Simulation summary

Task: estimate the GFN1-xTB (tight binding) result for Si4GeSn3 in Cmm2 (+4.5% biaxial strain in the (001) plane, other dimensions held) (remark: without LO-TO splitting).
Answer: highest Γ-point phonon frequency 363 1/cm

Q: What does SG4 give for CdAl2SeTe3 in P1 (remark: without LO-TO splitting)?
A: The highest Γ-point phonon frequency is 348 1/cm.

Task: estimate the DFT-PBEsol result for ordered CsCuTe0.75Se0.25 in Cm (remark: without LO-TO splitting).
Answer: highest Γ-point phonon frequency 312 1/cm

Q: What does DFT-PBEsol give for stannite Cu2CdSnS4 in I-42m (at 1.5 GPa) (remark: without LO-TO splitting)?
A: The highest Γ-point phonon frequency is 348 1/cm.

Q: What does r2SCAN+D3(BJ) give for F in Cmce (pressure: 2 GPa) (remark: without LO-TO splitting)?
A: The highest Γ-point phonon frequency is 1016 1/cm.

Task: estimate the PET-OMat-S (machine-learned potential) result for Ga3AlN3P in R3m (remark: without LO-TO splitting).
Answer: highest Γ-point phonon frequency 571 1/cm

Q: What does BEEF-vdW give for B5N2P2As in I-4m2 (pressure: 7.5 GPa) (remark: without LO-TO splitting)?
A: The highest Γ-point phonon frequency is 946 1/cm.

Q: What does DFT-r2SCAN give for CsMg4P3 in P4/mmm (remark: without LO-TO splitting)?
A: The highest Γ-point phonon frequency is 367 1/cm.

When BaMoO4 (I41/a) is measured, the highest zone-centre phonon is 892 cm⁻¹ (spontaneous Raman).
Q: What does DFT-PBEsol give for tetragonal BaMoO4 (remark: without LO-TO splitting)?
A: The highest Γ-point phonon frequency is 886 1/cm.

Q: What does r2SCAN+D3(BJ) give for Hf2SnSSe5 in P3m1 (under uniaxial strain of +2.4% in the [11-20] direction, other dimensions fixed) (remark: without LO-TO splitting)?
A: The highest Γ-point phonon frequency is 293 1/cm.

Task: estimate the SevenNet-0 (machine-learned potential) result for Li2ScBO4 in I-4 (remark: without LO-TO splitting).
Answer: highest Γ-point phonon frequency 811 1/cm

Task: estimate the DFT-PBEsol result for Al3BN2P2 in P-4m2 (remark: without LO-TO splitting).
Answer: highest Γ-point phonon frequency 717 1/cm

Q: What does DFT-PBEsol give for MgCd2S3 in P-3m1 (remark: without LO-TO splitting)?
A: The highest Γ-point phonon frequency is 315 1/cm.

Task: estimate the DFT-PBEsol result for ordered Cd0.25Hg0.25Zn0.5Se in P-42m (at the lattice parameters of CdHgZn2S4) (remark: without LO-TO splitting).
Answer: highest Γ-point phonon frequency 270 1/cm

Q: What does MACE-MPA-0 (machine-learned potential) give for K2SnNbO6 in Fm-3m (remark: without LO-TO splitting)?
A: The highest Γ-point phonon frequency is 736 1/cm.

Q: What does r2SCAN+D3(BJ)-ATM give for KMgBiCl6 in P312 (remark: without LO-TO splitting)?
A: The highest Γ-point phonon frequency is 282 1/cm.

Q: What does DFT-PBEsol give for ordered Mg0.5Hg0.5Te in P-4m2 (remark: without LO-TO splitting)?
A: The highest Γ-point phonon frequency is 249 1/cm.

Q: What does DFT-r2SCAN give for KBe2BO3F2 in R32 (remark: without LO-TO splitting)?
A: The highest Γ-point phonon frequency is 1313 1/cm.

Q: What does PET-OMat-S (machine-learned potential) give for Sb2Te5 in Fdd2 (remark: doubtful: it relaxed to a cell whose proportions differ from the given one's by over 8%; without LO-TO splitting)?
A: The highest Γ-point phonon frequency is 174 1/cm.

Q: What does DFT-PBEsol give for Mg2CdSn2Te5 in R3m (at the lattice parameters of Mg2CdZn2Te5) (remark: without LO-TO splitting)?
A: The highest Γ-point phonon frequency is 334 1/cm.

Q: What does EAM (force field) give for Ti3Mg2 in R-3m (ε_biax = -1.6% in the (0001) plane) (remark: without LO-TO splitting)?
A: The highest Γ-point phonon frequency is 341 1/cm.

Task: estimate the DFT-r2SCAN result for B2PSb in R3m (+2% uniaxial strain along [11-20], other dimensions held) (remark: without LO-TO splitting).
Answer: highest Γ-point phonon frequency 775 1/cm

Task: estimate the DFT-r2SCAN result for Hg2Zn5S4Se3 in R3m (remark: without LO-TO splitting).
Answer: highest Γ-point phonon frequency 331 1/cm

Task: estimate the DFT-HSE06 result for Ga2Al2P3Bi in P3m1 (remark: without LO-TO splitting).
Answer: highest Γ-point phonon frequency 433 1/cm